Calculated properties

DFT (PBEsol) gives cubic rhenium trioxide (at 6 GPa) a lattice constant a of 3.719 Å, a density of 7.563 g/cm³, a mean distance to the nearest neighbour of 1.859 Å, a shortest distance from Re to its first shell of neighbours of 1.859 Å, a longest distance from Re to its first shell of neighbours of 1.859 Å and a change in volume of -2.171 %. In experiments on ReO3 (D0_9, Pm-3m) at ambient pressure, a = 3.748 Å. In experiments on ReO3 (Pm-3m) at ambient pressure, the density is 7.43 g/cm³.
HSE06 hybrid DFT predicts that CaO2 (Immm) has a lattice constant a of 3.979 Å, a lattice constant b of 4.218 Å, a lattice constant c of 4.591 Å, a density of 3.107 g/cm³ and a mean distance to the nearest neighbour of 1.787 Å. Measurements on CaO2 (I4/mmm) find a density of 3.23 g/cm³.
HSE06 hybrid DFT gives Ge₅SSeTe₃ (Cm, monoclinic) (biaxially strained by -2% in the (001) plane) a lattice constant a of 7.448 Å, a lattice constant b of 3.978 Å, a lattice constant c of 16.86 Å, a density of 5.724 g/cm³, a mean distance to the nearest neighbour of 2.656 Å and a shortest distance from Te to its first shell of neighbours of 2.779 Å.
r2SCAN meta-GGA gives ZnGa₂S₂Te₂ (P1, triclinic) a lattice constant a of 5.577 Å, a lattice constant b of 5.772 Å, a lattice constant c of 6.772 Å, a density of 4.818 g/cm³, a mean distance to the nearest neighbour of 2.404 Å and a mean distance from S to its 3 nearest neighbours of 2.331 Å.
r2SCAN+D3(BJ) predicts that Bi4Se2S (R-3m) has a lattice constant a of 4.226 Å, a lattice constant c of 40.65 Å, a density of 8.130 g/cm³, a mean distance to the nearest neighbour of 2.927 Å, a shortest distance from Bi to its first shell of neighbours of 2.876 Å and a longest distance from Bi to its first shell of neighbours of 2.997 Å. In the lab, it shows a = 4.225, c = 39.93 Å (laitakarite) and a density of 8.12 g/cm³ (laitakarite).
DFT (PBEsol) gives Hf₂Mn₃Fe (R3̄m, rhombohedral) (uniaxial strain ε = +1% along [0001]) a lattice constant a of 4.807 Å, a lattice constant c of 12.22 Å, a density of 11.76 g/cm³, a mean distance to the nearest neighbour of 2.554 Å, a shortest distance from Mn to its first shell of neighbours of 2.404 Å and a longest distance from Mn to its first shell of neighbours of 2.465 Å.
r2SCAN meta-GGA predicts that BaCaAg₂P₂ (P3̄m1, trigonal) has a lattice constant a of 4.413 Å, a lattice constant c of 8.294 Å, a density of 5.401 g/cm³ and a mean distance to the nearest neighbour of 2.786 Å.
HSE06 hybrid DFT predicts that Mg₂AuGaSe₄ (I4̄2m, tetragonal) (at 6 GPa) has a lattice constant a of 5.818 Å, a lattice constant c of 11.01 Å, a density of 5.627 g/cm³, a mean distance to the nearest neighbour of 2.420 Å, a shortest distance from Mg to its first shell of neighbours of 2.488 Å and a longest distance from Mg to its first shell of neighbours of 2.488 Å.
HSE06 hybrid DFT gives Y2AlInO6 (Cm) a lattice constant a of 6.083 Å, a lattice constant b of 10.55 Å, a lattice constant c of 11.88 Å, a density of 5.431 g/cm³, a mean distance to the nearest neighbour of 1.999 Å and a β of the conventional cell of 90.93 °.
r2SCAN meta-GGA gives TaNb₂W₂Mo (Amm2, orthorhombic) a lattice constant a of 3.212 Å, a lattice constant b of 4.534 Å, a lattice constant c of 13.81 Å, a density of 13.71 g/cm³ and a mean distance to the nearest neighbour of 2.759 Å.
r2SCAN meta-GGA gives ScPt₂Zn (P4/mmm, tetragonal) a lattice constant a of 3.327 Å, a lattice constant c of 5.745 Å, a density of 13.07 g/cm³ and a mean distance to the nearest neighbour of 2.740 Å.
r2SCAN meta-GGA predicts that SrPtGe₃ (I4mm, tetragonal) has a lattice constant a of 4.511 Å, a lattice constant c of 10.12 Å, a density of 8.074 g/cm³ and a mean distance to the nearest neighbour of 2.665 Å. Experimentally, it has a = 4.486, c = 10.136 Å (X-ray powder diffraction).
r2SCAN meta-GGA predicts that CaLaIn4 (Imm2) has a lattice constant a of 4.812 Å, a lattice constant b of 7.658 Å, a lattice constant c of 9.091 Å, a density of 6.327 g/cm³, a mean distance to the nearest neighbour of 3.085 Å and a shortest distance from Ca to its first shell of neighbours of 3.431 Å.
DFT (PBEsol) predicts that Ta6NiPt3 (Amm2) (-1.5% biaxial strain in the (100) plane) has a lattice constant a of 4.708 Å, a lattice constant b of 4.582 Å, a lattice constant c of 14.79 Å, a density of 18.01 g/cm³, a mean distance to the nearest neighbour of 2.673 Å and a shortest distance from Pt to its first shell of neighbours of 2.629 Å.
DFT (PBEsol) predicts that ScAgSe₂ (P3̄m1, trigonal) has a lattice constant a of 3.856 Å, a lattice constant c of 6.463 Å, a density of 6.200 g/cm³, a mean distance to the nearest neighbour of 2.729 Å, a shortest distance from Ag to its first shell of neighbours of 2.798 Å and a longest distance from Ag to its first shell of neighbours of 2.798 Å. Experiment gives ScAgSe2 (orthorhombic, AgErSe2 type, P212121) a density of 5.33 g/cm³ (X-ray density).
r2SCAN meta-GGA gives Li₃Cl₂At (Imm2, orthorhombic) (biaxially strained by -2.4% in the (001) plane) a lattice constant a of 4.122 Å, a lattice constant b of 12.34 Å, a lattice constant c of 5.830 Å, a density of 3.377 g/cm³, a mean distance to the nearest neighbour of 2.448 Å and a shortest distance from Li to its first shell of neighbours of 2.372 Å.
r2SCAN meta-GGA gives Be₄SeTe₃ (P4̄m2, tetragonal) (at 6 GPa) a lattice constant a of 3.823 Å, a lattice constant c of 10.75 Å, a density of 5.261 g/cm³, a mean distance to the nearest neighbour of 2.321 Å, a shortest distance from Te to its first shell of neighbours of 2.366 Å and a longest distance from Te to its first shell of neighbours of 2.373 Å.
r2SCAN meta-GGA gives WAl₂ (Cmcm, orthorhombic) (at 1.5 GPa) a lattice constant a of 3.700 Å, a lattice constant b of 13.15 Å, a lattice constant c of 3.668 Å, a density of 8.852 g/cm³, a mean distance to the nearest neighbour of 2.612 Å and a shortest distance from W to its first shell of neighbours of 2.626 Å.
r2SCAN meta-GGA gives La₂CuAuZn₄Ge₂ (Amm2, orthorhombic) a lattice constant a of 6.015 Å, a lattice constant b of 6.018 Å, a lattice constant c of 10.75 Å, a density of 8.068 g/cm³, a mean distance to the nearest neighbour of 2.620 Å and a mean distance from Ge to its 5 nearest neighbours of 2.596 Å.
r2SCAN meta-GGA gives Cs₄Cu₄Te₃Se (Cm, monoclinic) (uniaxial strain ε = -1.5% along [100]) a lattice constant a of 11.46 Å, a lattice constant b of 10.56 Å, a lattice constant c of 8.582 Å, a density of 4.231 g/cm³, a mean distance to the nearest neighbour of 2.846 Å and a shortest distance from Se to its first shell of neighbours of 2.270 Å.
r2SCAN meta-GGA gives AuCu₂Zn (P4/mmm, tetragonal) a lattice constant a of 3.799 Å, a lattice constant c of 3.753 Å, a density of 11.94 g/cm³ and a mean distance to the nearest neighbour of 2.670 Å.
r2SCAN meta-GGA gives InAl₂NP₂ (I4̄m2, tetragonal) (uniaxial strain ε = -1.5% along [001]) a lattice constant a of 3.748 Å, a lattice constant c of 15.09 Å, a density of 3.833 g/cm³, a mean distance to the nearest neighbour of 2.203 Å, a shortest distance from P to its first shell of neighbours of 2.319 Å and a longest distance from P to its first shell of neighbours of 2.475 Å.
r2SCAN+D3(BJ) predicts that GaSnSe₃ (P3̄1m, trigonal) (biaxially strained by -0.75% in the (0001) plane) has a lattice constant a of 6.552 Å, a lattice constant c of 6.877 Å, a density of 5.525 g/cm³, a mean distance to the nearest neighbour of 2.561 Å, a shortest distance from Se to its first shell of neighbours of 2.541 Å and a longest distance from Se to its first shell of neighbours of 2.640 Å.
r2SCAN+D3(BJ) gives AlBiSe (P2₁/m, monoclinic) a lattice constant a of 6.230 Å, a lattice constant b of 3.981 Å, a lattice constant c of 7.492 Å, a density of 5.835 g/cm³, a mean distance to the nearest neighbour of 2.539 Å and a β of the conventional cell of 105.3 °.
DFT (PBEsol) predicts that zinc hexafluorozirconate (R3̄, rhombohedral) (uniaxial strain ε = +0.8% along [0001]) has a lattice constant a of 5.660 Å, a lattice constant c of 14.06 Å, a density of 3.457 g/cm³, a mean distance to the nearest neighbour of 2.009 Å, a shortest distance from Zr to its first shell of neighbours of 2.007 Å and a longest distance from Zr to its first shell of neighbours of 2.007 Å.
DFT (PBEsol) gives CdZn₂S₃ (P3m1, trigonal) a lattice constant a of 3.885 Å, a lattice constant c of 9.634 Å, a density of 4.474 g/cm³, a mean distance to the nearest neighbour of 2.348 Å, a shortest distance from S to its first shell of neighbours of 2.308 Å and a longest distance from S to its first shell of neighbours of 2.508 Å.
HSE06+D3 gives Sb₂Se₂Te (R3̄m, rhombohedral) a lattice constant a of 4.079 Å, a lattice constant c of 29.91 Å, a density of 6.114 g/cm³, a mean distance to the nearest neighbour of 2.853 Å, a shortest distance from Se to its first shell of neighbours of 2.786 Å and a longest distance from Se to its first shell of neighbours of 2.786 Å. In experiments on it, a = 4.12, c = 29.5 Å (hexagonal, single crystal, approximate, end of single-phase solid solution range).
r2SCAN meta-GGA predicts that Li2BeSiTe4 (I-4) (at 2 GPa) has a lattice constant a of 6.191 Å, a lattice constant c of 10.90 Å, a density of 4.463 g/cm³, a mean distance to the nearest neighbour of 2.503 Å, a shortest distance from Li to its first shell of neighbours of 2.681 Å and a longest distance from Li to its first shell of neighbours of 2.723 Å.
HSE06+D3 gives TaSe2H (Cm) a lattice constant a of 3.398 Å, a lattice constant c of 20.26 Å, a density of 8.361 g/cm³, a mean distance to the nearest neighbour of 2.291 Å and a mean distance from Ta to its 3 nearest neighbours of 1.962 Å.
r2SCAN meta-GGA predicts that HfTaGe (P4/nmm, tetragonal) has a lattice constant a of 3.831 Å, a lattice constant c of 7.445 Å, a density of 13.13 g/cm³, a mean distance to the nearest neighbour of 2.745 Å and a mean distance from Hf to its 5 nearest neighbours of 2.798 Å.
r2SCAN meta-GGA predicts that KIBr2 (R-3m) has a lattice constant a of 5.231 Å, a lattice constant c of 24.65 Å, a density of 2.778 g/cm³ and a mean distance to the nearest neighbour of 2.875 Å.
r2SCAN meta-GGA gives RhPdZnGa (Cmm2) a lattice constant a of 4.298 Å, a lattice constant b of 4.301 Å, a lattice constant c of 5.950 Å, a density of 10.40 g/cm³, a mean distance to the nearest neighbour of 2.593 Å and a mean distance from Ga to its 14 nearest neighbours of 2.779 Å.